Ba$_{2}$MgAg$_{3}$Sn$_{4}$ (P-4m2, no. 115) by DFT (PBEsol) -> theoretical E$_{gap}$ 0.00 eV
Cd$_{3}$NbAu$_{4}$ (P4/mmm, no. 123) by DFT-LDA -> theoretical E$_{gap}$ 0.00 eV
CsPdO6Br (P312), +1.5% biaxial strain in the (11-20) plane by r2SCAN meta-GGA -> theoretical E$_{gap}$ 1.78 eV
Ni$_{2}$AgS$_{4}$ (P2/m, no. 10), on the lattice of Pt2AgS4 by PBEsol+DMFT -> theoretical E$_{gap}$ 0.00 eV
ZrMn$_{4}$In (F-43m, no. 216), spins parallel by HSEsol -> theoretical E$_{gap}$ 0.00 eV
epsilon-FeSi (P213) by PBE0 -> theoretical E$_{gap}$ 1.96 eV [experimental value: band gap = 0.06 eV (B20 cubic chiral, single crystal, electrical resistivity)]
LaZnSi2 (P21/m), +0.75% uniaxial strain along [100] by DFT (PBEsol) -> theoretical E$_{gap}$ 0.00 eV
KIrTe$_{2}$ (P-3m1, no. 164) by WC -> theoretical E$_{gap}$ 0.78 eV
Al3N2As (I-4m2), +1.5% biaxial strain in the (001) plane, other dimensions held by TM -> theoretical E$_{gap}$ 0.00 eV
CoAg$_{6}$Cu$_{5}$ (Immm, no. 71) by r2SCAN meta-GGA -> theoretical E$_{gap}$ 0.00 eV
Mg$_{2}$Si$_{2}$SbPAs$_{2}$ (P1, no. 1) by HSE06 hybrid DFT -> theoretical E$_{gap}$ 1.50 eV
CrFe$_{2}$S$_{4}$ (P-1, no. 2) by HSE06 hybrid DFT -> theoretical E$_{gap}$ 0.00 eV
BiTe$_{2}$Cl$_{4}$ (P-1, no. 2) by GLLB-SC -> theoretical E$_{gap}$ 2.18 eV
CS2 (Pnma), at 1.5 GPa by HSE06+D3 -> theoretical E$_{gap}$ 3.62 eV
TlSbF$_{6}$ (R-3m, no. 166), started as R-3m by WC -> theoretical E$_{gap}$ 4.81 eV
YTeS (Cm, no. 8) by B1WC -> theoretical E$_{gap}$ 1.94 eV
ZrPtGe (Pnma, no. 62) by HSE06 hybrid DFT -> theoretical E$_{gap}$ 0.00 eV
Sn$_{2}$Pb$_{3}$Si$_{3}$ (Amm2, no. 38), +1.5% biaxial strain in the (001) plane, other dimensions held by DFT (PBEsol) -> theoretical E$_{gap}$ 0.00 eV
Ga$_{4}$BAs$_{4}$Sb (R3m, no. 160), on the lattice of Ga4BP4Sb by r2SCAN meta-GGA -> theoretical E$_{gap}$ 0.00 eV
ramsdellite-type TiO$_{2}$, +2.4% uniaxial strain along [001] by GFN1-xTB (tight binding) -> theoretical E$_{gap}$ 1.98 eV [experimental value: unstrained TiO2 (anatase, I41/amd): band gap = 3.3 eV (approximate value)]
Cs$_{2}$Mg$_{2}$KTlTe$_{4}$ (Cm, no. 8), +1.5% shear strain between [100] and [010] by N12 -> theoretical E$_{gap}$ 1.70 eV
SrCaCuO$_{2}$F$_{2}$ (Cmcm, no. 63), on the lattice of SrPbCuO2F2 by HSE06 hybrid DFT -> theoretical E$_{gap}$ 0.00 eV
Rb$_{4}$SnPb$_{3}$Br$_{12}$ (I4/m, no. 87) by HSE06 hybrid DFT -> theoretical E$_{gap}$ 2.20 eV
Co$_{2}$Pt$_{2}$Ni$_{7}$ (C2/m, no. 12) by PBEsol+DMFT -> theoretical E$_{gap}$ 0.00 eV